First-principles data

According to DFT-PBEsol, hexagonal LiI (remark: without LO-TO splitting) has a highest zone-center phonon of 311 cm⁻¹. Measurements on LiI (Fm-3m) find a highest zone-centre phonon of 144 cm⁻¹ (film, far-infrared transmission). According to revPBE, GaBNP (P3m1) (-3% isotropic strain within the (0001) plane) has an electron effective mass of 0.24 electron masses. According to DFT-r2SCAN, alpha-Sn (Fd-3m) (under biaxial strain of +4.5% in the (001) plane, other dimensions fixed) has a mean distance to the nearest neighbour of 2.930 Å, a shortest distance from Sn to its first shell of neighbours of 2.930 Å and a longest distance from Sn to its first shell of neighbours of 2.930 Å. At the DFT-PBEsol level, NaCl-type LuN shows a volume of 13 Å³ per atom. Measurements on it find a volume of 13.53 Å³/atom (diffraction). At the DFT-PBEsol level, fergusonite LaNbO4 (C2/c) (at 8 GPa) shows a longest distance from La to its first shell of neighbours of 2.510 Å and a change in volume of -5.273 %. According to DFT-PBEsol, MoP (P-6m2) has a phonon-limited resistivity at 300 K of 10 μΩ cm. At the DFT-PBEsol level, 2H-AgInO2 (remark: without LO-TO splitting) shows a highest zone-center phonon of 640 cm⁻¹. When AgInO2 (3-layer polytype, R-3m) is measured, the highest zone-centre phonon is 614 cm⁻¹ (powder, Raman). According to DFT-r2SCAN, PbZnSe2 (P-4m2) has a volume of 30 Å³ per atom. According to HSE06@PBE, InAl3Sb4 (P-43m) has a theoretical band gap of 1.4 eV. According to DFT-PBEsol, zinc-blende AlP (-1.5% isotropic strain within the (001) plane) has a volume of 20 Å³ per atom. According to HSE06@PBE, cubic BAs (F-43m) (at 12 GPa) has a theoretical band gap of 1.8 eV. In experiments on BAs (F-43m) at ambient pressure, the band gap is 1.8 eV (approximate value). According to DFT-PBEsol, TiAl (Pnma) has a formation energy of -0.4 eV per atom. Measurements on TiAl (L10 (γ), P4/mmm) find a formation enthalpy of -75.3 kJ/mol, or -0.39 eV/atom (298 K). At the DFT (LDA) level, C15 ZrMo2 (Fd-3m) (at 10 GPa) shows a volume of 17 Å³ per atom. Experiment gives ZrMo2 (Fd-3m) at ambient pressure a volume of 17.92 Å³/atom (diffraction). At the DFT-PBEsol level, PdTi (P4/mmm) shows a lowest optical phonon at the zone centre (negative if imaginary) of 167.3 cm⁻¹. According to PET-OMAD-S (machine-learned potential), B2 ScAg (Pm-3m) (+3% uniaxial strain along [001], other dimensions held) has an energy relative to the unstrained cell of 5.455 meV/atom and a uniaxial stress, positive in tension of 2.945 GPa. At the HSE06@PBE level, C (Fd-3m) shows a theoretical band gap of 5.3 eV. In experiments on it, the band gap is 5.4 eV (diamond, 300 K).